Simulation summary

We ran DFT (r2SCAN) on AlKAsH in P3m1 and found that its volume is 21.4 Å³ per atom.

We ran r2SCAN+rVV10 on Pb₂NaBr₅ in I4/mcm and found that its volume is 29.7 Å³ per atom.

When PdNa₂H₅ in P4/mmm is calculated with DFT (r2SCAN), the volume is 11.7 Å³ per atom.

When InLuS₂ in R3̄m is calculated with optB86b-vdW, the volume is 24.2 Å³ per atom.

We ran r2SCAN+rVV10 on palladium diselenide in Pa3̄ and found that its volume is 19.9 Å³ per atom. When PdSe2 (Pbca) is measured, the volume is 21.20 Å³/atom (diffraction).

When PI3 in P63 is calculated with r2SCAN+rVV10, the volume is 39.5 Å³ per atom.

When BeTc₂ in I4/mcm is calculated with DFT (r2SCAN), the volume is 11.9 Å³ per atom.

When Ba2CaCl6 in P-62m is calculated with r2SCAN+rVV10, the volume is 26.2 Å³ per atom.

We ran DFT (PBE) on K₄HCl₂ in R3̄m and found that its volume is 35.4 Å³ per atom.

When YCI in C2/m is calculated with r2SCAN+rVV10, the volume is 24.5 Å³ per atom. In the lab, YCI (C2/m) shows a volume of 24.03 Å³/atom (diffraction).

When Cs2TeSe3 in Cm is calculated with r2SCAN+rVV10, the volume is 41.0 Å³ per atom.

When aurous iodide in P4/nmm is calculated with HSE06+D3, the volume is 27.6 Å³ per atom. In experiments on AuI (P42/ncm), the volume is 32.48 Å³/atom (diffraction).

We ran r2SCAN+rVV10 on thorium oxycarbonate in Amm2 and found that its volume is 11.7 Å³ per atom.

When Cu₃CsO₂ in P3̄m1 is calculated with DFT (r2SCAN), the volume is 21.0 Å³ per atom. As measured, it has a volume of 21.65 Å³/atom (diffraction).

When MgBr2 in Fd-3m is calculated with r2SCAN+rVV10, the volume is 26.5 Å³ per atom.

We ran r2SCAN+rVV10 on Nb₂PdSe₆ in C2/m and found that its volume is 22.2 Å³ per atom.